CuAlTe2 (space group I-42d) | DFT-PBEsol | volume 27 Å³ per atom
1T-TiSe₂ (space group P3̄m1) | r2SCAN0 | volume 23 Å³ per atom [experiment: volume = 21.60 Å³/atom (diffraction)]
cubic UO₂ (space group Fm3̄m) | AM05 | volume 13 Å³ per atom [experiment: volume = 13.63 Å³/atom (diffraction)]
tolbachite (CuCl₂) (space group C2/m) | r2SCAN+rVV10 | volume 21 Å³ per atom [experiment: volume = 21.92 Å³/atom (diffraction)]
hexagonal Laves phase NbFe₂ | revPBE | volume 13 Å³ per atom
Ir2S3 (space group Pbcn) | RPBE | volume 16 Å³ per atom
tetragonal Na₂ZnGe₂Se₆ (space group I4/mcm) | DFT (r2SCAN) | volume 27 Å³ per atom [experiment: volume = 25.62 Å³/atom (293 K, diffraction)]
orthorhombic BaAg₂SnS₄ (space group I222) | B3LYP | volume 28 Å³ per atom [experiment: volume = 24.78 Å³/atom (diffraction)]
hexagonal BaMnO₃ (space group P6₃mc) | HSEsol | volume 13 Å³ per atom [experiment: BaMnO3 (P63/mmc): volume = 13.03 Å³/atom (diffraction)]
cubic Laves phase GdFe₂ | BEEF-vdW | volume 17 Å³ per atom
tetragonal ZrAu₂ (space group I4/mmm) | vdW-DF-cx | volume 18 Å³ per atom
paraguanajuatite (Bi₂Se₃) | MACE-MPA-0 (a learned potential that was trained on PBE), at its own relaxed structure and not DFT's | volume 31 Å³ per atom [experiment: volume = 28.38 Å³/atom (diffraction)]
beta-Ti₃Au (space group Pm3̄n) | MS2 | volume 16 Å³ per atom [experiment: volume = 16.54 Å³/atom (diffraction)]
L21 Pd₂HfGa | revPBE+D3 | volume 16 Å³ per atom
B2 CoAl | optB86b-vdW | volume 11 Å³ per atom
cubic Laves phase NbCr₂ | RPBE | volume 14 Å³ per atom [experiment: volume = 14.13 Å³/atom (diffraction)]
orthorhombic K₂PdSe₁₀ (space group Pbam) | HSE06+D3 | volume 27 Å³ per atom
cubic NaBrO₃ (space group P2₁3) | HSEsol | volume 15 Å³ per atom [experiment: volume = 15.09 Å³/atom (diffraction)]
wurtzite ZnS (space group P6₃mc) | DFT-PBE | volume 20 Å³ per atom [experiment: volume = 19.81 Å³/atom (diffraction)]
cubic CdO (space group Fm3̄m) | r2SCANh | volume 13 Å³ per atom [experiment: volume = 12.94 Å³/atom (diffraction)]
sinoite (Si₂ON₂) | optB86b-vdW | volume 12 Å³ per atom [experiment: volume = 11.81 Å³/atom (diffraction)]
tetragonal Cd₃P₂ | r2SCAN+D4 | volume 24 Å³ per atom [experiment: Cd3P2 (Pn-3m): volume = 22.25 Å³/atom (diffraction)]
Ni3S4 (space group Fd-3m) | DFT-PBEsol | volume 14 Å³ per atom [experiment: volume = 16.05 Å³/atom (diffraction)]
orthorhombic PbCuAsS₃ (space group Pmn2₁) | DFT (r2SCAN) | volume 23 Å³ per atom [experiment: volume = 22.49 Å³/atom (diffraction)]
β-pyrochlore CsOs₂O₆ | r2SCAN0 | volume 14 Å³ per atom
hauerite (MnS₂) (space group Pa3̄) | DFT (r2SCAN) | volume 19 Å³ per atom [experiment: volume = 18.76 Å³/atom (diffraction)]
K2SiO3 (space group P21/c) | SCAN | volume 16 Å³ per atom [experiment: volume = 16.80 Å³/atom (diffraction)]
orthorhombic CeRhAs (space group Pnma) | r2SCANh | volume 21 Å³ per atom [experiment: volume = 19.92 Å³/atom (diffraction)]
CsCl-type LaMg | PET-OMATPES (a learned potential that was trained on r2SCAN), at its own relaxed structure and not DFT's | volume 31 Å³ per atom [experiment: volume = 31.17 Å³/atom (diffraction)]
green phase BaYb₂CuO₅ | r2SCAN+U | volume 13 Å³ per atom [experiment: volume = 13.28 Å³/atom (diffraction)]
KH3Se2O6 (space group Pbcn) | vdW-DF3-opt2 | volume 13 Å³ per atom
rhombohedral MnPSe₃ (space group R3̄) | LAK | volume 25 Å³ per atom